Calculated properties

RuOF3 [Cc] by r2SCAN => E_f -1.71 eV per atom
monoclinic Br2Cu [C2/m] by r2SCAN => average volume per atom 27.3 Å3/atom; vs experiment: volume 25.58 Å³/atom (293 K, diffraction)
KPbNbTcO6 [F-43m] by HSE06 => E_f -1.97 eV per atom
orthorhombic Ba2CrO3 [Immm] by r2SCAN+U => theoretical minimum direct band gap 1.26 eV
LiBa2Mg3 [R-3m] by r2SCAN => magnetization M 0.00 Bohr magnetons per atom
β-GaS [P63/mmc] by r2SCAN => ρ 3.75 g cm⁻³, E_hull (compound itself excluded from the hull) -94 meV per atom, E_coh per atom 3.67 eV per atom; vs experiment: density 3.75 g/cm³ (hexagonal)
trigonal Ag3Cr2F12 [P-31m] by HSE06 => Eg (HSE06) 1.88 eV
monoclinic N8Na4Si5 [C2] by r2SCAN => ρ 3.09 g cm⁻³, E_hull (compound itself excluded from the hull) 39 meV per atom, E_coh per atom 4.93 eV per atom
inverse Heusler Fe2GeRh by r2SCAN => magnetization M 1.36 Bohr magnetons per atom
orthorhombic Cl4CrK2 [Cmce] by r2SCAN+U => E_f -1.87 eV per atom; vs experiment: Cl4CrK2 (phase not stated): formation enthalpy -303.6 kcal/mol
Sr5Fe4O10 [I4/mmm] by r2SCAN+U => E_f -2.44 eV per atom
orthorhombic BRe3 [Cmcm] by PBE => average volume per atom 12.5 Å3/atom; vs experiment: volume 12.21 Å³/atom (diffraction)
monoclinic PRh3S4 [Cc] by r2SCAN => magnetization M 0.00 Bohr magnetons per atom
tetragonal Ac2O4Tc [I4/mmm] by r2SCAN+rVV10 => maximum atomic magnetic moment μ_max 1.54 Bohr magnetons, magnetisation μ0M 0.00 T
orthorhombic BiCe4ClO4 [Cmmm] by r2SCAN+rVV10 => E_f -3.11 eV per atom
monoclinic Cu2N4PTa [Pc] by HSE06 => theoretical energy gap 2.65 eV
cubic Cl6K2Te [Fm-3m] by r2SCAN => magnetization M 0.00 Bohr magnetons per atom
monoclinic CaEu3H2N2 [Cm] by r2SCAN => average volume per atom 17.0 Å3/atom
RbTl3Te4 [I422] by HSE06 => theoretical minimum direct band gap 1.20 eV
tetragonal Fe2O5PdSr [P4/mbm] by r2SCAN => magnetization M 0.00 Bohr magnetons per atom
orthorhombic CaMnO3 by LDA => average volume per atom 9.7 Å3/atom
tetragonal H4PtSr2 [I4/mmm] by r2SCAN => ρ 6.05 g cm⁻³, E_hull (compound itself excluded from the hull) 3 meV per atom, E_coh per atom 3.36 eV per atom
WMn2Co4Si [P4/mmm] by r2SCAN => magnetization M 1.49 Bohr magnetons per atom
orthorhombic CoF8Ge [Imm2] by r2SCAN => theoretical minimum direct band gap 0.95 eV
orthorhombic BaBi3Cs3Mg2 [Pmmn] by r2SCAN+rVV10 => modulus of rigidity 7 GPa, elastic modulus 20 GPa
rhombohedral Br9OsS [R3] by r2SCAN+rVV10 => magnetization M 0.00 Bohr magnetons per atom
RbCuCd3S4 [I-4m2] by r2SCAN => theoretical minimum direct band gap 1.09 eV
tetragonal F3LiPb [P4mm] by HSE06 => theoretical energy gap 5.19 eV
tetragonal AsCsLi2S4 [I-42m] by PBEsol => ρ 2.98 g cm⁻³
Ba2TiReO6 [Pmma] by r2SCAN+U => magnetization M 0.00 Bohr magnetons per atom
tetragonal EuLaSi4 [I-4m2] by r2SCAN => magnetization M 1.15 Bohr magnetons per atom
KAlSiO4 [P31c] by r2SCAN => average volume per atom 14.4 Å3/atom; vs experiment: volume 14.32 Å³/atom (diffraction)